{"compound": "LaTaO4 (lanthanum orthotantalate)", "space_group": "No. 115", "method": "DFT (PBE)", "remark": "without LO-TO splitting", "highest zone-center phonon frequency [cm-1]": 626, "expt.": "LaTaO4 (P21/c): highest zone-centre phonon = 832 cm⁻¹ (polycrystal, 97.5% dense, infrared reflectivity fit)"}
{"compound": "WTi3Si2Ge2", "space_group": "No. 6", "method": "MACE-MPA-0 (machine-learned potential)", "remark": "doubtful: it relaxed to a cell whose proportions differ from the given one's by over 8%; without LO-TO splitting", "highest zone-center phonon frequency [cm-1]": 296}
{"compound": "GeSi2", "space_group": "No. 44", "system": "+1.6% (001) biaxial strain", "method": "PET-OMAD-S (machine-learned potential)", "remark": "without LO-TO splitting", "highest zone-center phonon frequency [cm-1]": 467}
{"compound": "sphalerite zinc telluride", "system": "+3% (001) biaxial strain, out-of-plane dimension fixed", "method": "DFT (PBEsol)", "remark": "without LO-TO splitting", "highest zone-center phonon frequency [cm-1]": 168, "expt.": "unstrained ZnTe (zinc blende, F-43m): highest zone-centre phonon = 177 cm⁻¹ (single crystal, 300 K, off-resonance Raman)"}
{"compound": "BiSbSeTe2", "system": "free-standing 2D crystal, uniaxially strained in-plane by +3.2%, normal to a shortest lattice vector, remaining dimensions unchanged", "method": "MACE-MPA-0 (machine-learned potential)", "remark": "without LO-TO splitting", "highest zone-center phonon frequency [cm-1]": 188}
{"compound": "Al3PAs2", "space_group": "No. 36", "system": "under uniaxial strain of +3% in the [010] direction, other dimensions fixed", "method": "DFT (PBEsol)", "remark": "without LO-TO splitting", "highest zone-center phonon frequency [cm-1]": 400}
{"compound": "zinc blende boron monophosphide", "space_group": "No. 216", "system": "-3% [110] uniaxial strain", "method": "PBE+D3(BJ)", "remark": "without LO-TO splitting", "highest zone-center phonon frequency [cm-1]": 860, "expt.": "unstrained BP (zinc blende, F-43m): highest zone-centre phonon = 794 cm⁻¹ (300 K, Raman scattering)"}
{"compound": "Y2Al5GaN8", "space_group": "No. 123", "method": "DFT (PBEsol)", "remark": "without LO-TO splitting", "highest zone-center phonon frequency [cm-1]": 816}
{"compound": "TiGeO4", "space_group": "No. 14", "method": "DFT (PBEsol)", "remark": "without LO-TO splitting", "highest zone-center phonon frequency [cm-1]": 795}
{"compound": "BaSrAl8", "space_group": "No. 65", "system": "under uniaxial strain of +1.6% in the [100] direction, other dimensions fixed", "method": "DFT (PBE)", "remark": "without LO-TO splitting", "highest zone-center phonon frequency [cm-1]": 344}
{"compound": "LiCu3O2", "space_group": "No. 166", "method": "SevenNet-l3i5 (machine-learned potential)", "remark": "without LO-TO splitting", "highest zone-center phonon frequency [cm-1]": 639}
{"compound": "NaGaSe2", "space_group": "No. 187", "system": "in the unit cell of InGaSe2", "method": "PBE+D3(BJ)", "remark": "without LO-TO splitting", "highest zone-center phonon frequency [cm-1]": 273}